Benchmark for Co2Sn (P63/mmc)

Lattice constant a
- calculated, r2SCAN meta-GGA: 4.31 Å
- measured: 4.109 Å (diffraction)

Net moment
- calculated, LAK: 0.996 μB/atom
- calculated, DFT-LDA: 0.43 μB/atom
- calculated, r2SCAN meta-GGA: 0.791 μB/atom
- calculated, DFT (PBEsol): 0.394 μB/atom
- measured: 0.2667 μB (saturation moment per atom, polycrystal, 10 K, magnetometry)

Volume
- calculated, r2SCAN meta-GGA: 13.75 Å³/atom
- calculated, PET-OMat-S (machine-learned potential): 13.86 Å³/atom
- calculated, DFT (PBEsol): 13.23 Å³/atom
- measured: 12.62 Å³/atom (diffraction)

Lattice constant c
- calculated, r2SCAN meta-GGA: 5.129 Å
- measured: 5.18 Å (diffraction)